In3AlO6 in R3 by SevenNet-l3i5 (machine-learned potential) => bulk elastic modulus 164 GPa
Sn in P63/mmc, no. 194 by GFN1-xTB (tight binding) => min. optical phonon freq. at Γ (imag. as negative) 24.47 cm-1
NiPdSi2 in P21, no. 4, ε = -2.25% along [001], all other strain components zero by LDA => mean density of states in a window of roughly ±0.2 eV centred on E_F 0.307 states/eV per atom
Zn2NBr in Pnma, no. 62, (100) in-plane biaxial strain of +2.4% by PBE => a-axis length 6.164 angstrom, b-axis lattice constant 6.319 angstrom, lattice parameter c 7.960 angstrom, density ρ 4.812 g/cm³, avg. NN distance r_NN 2.099 angstrom, minimum first-shell coordination distance d_min of N 1.908 angstrom
BiSbTe3, sheet by PBE0@PBE => theoretical band gap E_g 1.8 eV
Mo3TiN4 in P2/m, no. 10 by PBE => mean atomic volume 10 Å³ per atom
Na6SbBi in P-6m2, no. 187, under uniaxial strain of +2% in the [0001] direction by revPBE => mean atomic volume 33 Å³ per atom
hexagonal MoP, under uniaxial strain of -2.4% in the [0001] direction by PBEsol => mean atomic volume 14 Å³ per atom [experiment: unstrained MoP (P-6m2): volume = 14.35 Å³/atom (diffraction)]
InY3N4 in C2/m, no. 12 by PBE => min. optical phonon freq. at Γ (imag. as negative) 91.11 cm-1, ε_∞ (isotropic average) 9.248, orientationally averaged refractive index in the long-wavelength limit 3.041
Co3NiSi8 in C2/m, +0.5% uniaxial strain along [010] by PET-OMAD-S (machine-learned potential) => mean atomic volume 13 Å³ per atom
CuPdOSe in Cm by PET-OMat-S (machine-learned potential) => mean atomic volume 15 Å³ per atom
BiLi3 in P63/mmc, no. 194 by LDA => bulk elastic modulus 29 GPa
InLiOTe in Pmm2, no. 25, (001) in-plane biaxial strain of -1.6% by LDA => mean density of states in a window of roughly ±0.2 eV centred on E_F 0.238 states/eV per atom, mean carrier speed at the Fermi energy 5.026 10⁵ m/s
Mo2Ti in I4/mmm, no. 139 by PBE => bulk elastic modulus 195 GPa
NbTi3O8 in C2/m, +2.4% uniaxial strain along [100], other dimensions held by MACE-MPA-0 (machine-learned potential) => ΔE vs. the undeformed cell 4.340 meV per atom, applied uniaxial stress (σ > 0 for tension) 5.081 GPa
ScLi6Pb in R-3m, no. 166, same cell size and shape as NaLi6Sc by LAK => mean density of states in a window of roughly ±0.2 eV centred on E_F 0.747 states/eV per atom
Co2W in Fd-3m, no. 227 by EAM (force field) => mean atomic volume 13 Å³ per atom
TaNbP2 in Imm2, +3% uniaxial strain along [010] by MACE-MPA-0+D3(BJ) (machine-learned potential) => mean atomic volume 15 Å³ per atom
WHfLi2S6 in R3, no. 146 by optB86b-vdW => hole effective mass (harmonic mean over directions) 1.006 m0
Ti2PbSrO6 in Pmm2, no. 25 by r2SCAN (remark: doubtful: two programs disagree under PBEsol) => static dielectric constant ε_0 95 [experiment: Ti2PbSrO6 (alloy, P4mm): static permittivity = 813 (298 K, dielectric measurement at 100 Hz)]
Al2Ni in P-3m1, no. 164, (0001) in-plane biaxial strain of +1.5% by PBEsol => mean atomic volume 14 Å³ per atom
IrSnO4 in Cmmm, +2% biaxial strain in the (100) plane by MACE-MPA-0 (machine-learned potential) => mean atomic volume 12 Å³ per atom
ordered Ga0.125Al0.875As in P-4m2, no. 115, (001) in-plane biaxial strain of +1% by PBEsol (remark: without LO-TO splitting) => highest optical phonon frequency at Γ 375 cm-1
WO3 in Cmcm, no. 63, strained +1.5% in shear between [001] and [100] by PBE => ΔE vs. the undeformed cell 0.655 meV per atom, τ_shear 0.957 GPa
Al2RbKGe2O8 in P3, no. 143 by HSE06 => theoretical band gap E_g 5.4 eV
Hf2AlAgO6 in P4/mmm, no. 123 by PBE+U (remark: doubtful) => mean density of states in a window of roughly ±0.2 eV centred on E_F 0.168 states/eV per atom
HfGeSi4N8 in Pm by r2SCAN (remark: doubtful) => CBM effective mass 0.67 m0
Al2CuAg2Ir in P-4m2, no. 115, P = 8 GPa by PBEsol => volumetric strain -5.880 %
Zr3Ge3N8 in Imm2, no. 44, ε = +2% along [001], all other strain components zero by HSE06@PBE => theoretical minimum direct band gap 2.101 eV
SrBaSb4O12 in P2/m, no. 10 by PBEsol (remark: doubtful) => hole effective mass (harmonic mean over directions) 4.572 m0
cubic SnRb2I6 by PBEsol (remark: doubtful: the gap is so narrow that the bands may be crossed or inverted) => theoretical minimum direct band gap 0.033 eV
cubic ZrO2 in Fm-3m, no. 225, P = 10 GPa by mBJ => theoretical band gap E_g 4.6 eV [experiment: ZrO2 (cubic fluorite, Fm-3m) at ambient pressure: band gap = 5.8 eV (indirect)]